Computed values

As measured, CuI (F-43m) has a volume of 27.74 Å³/atom (diffraction). At the HSE06+D3 level, gamma-CuI (F-43m) shows a volume of 26.5 Å³ per atom.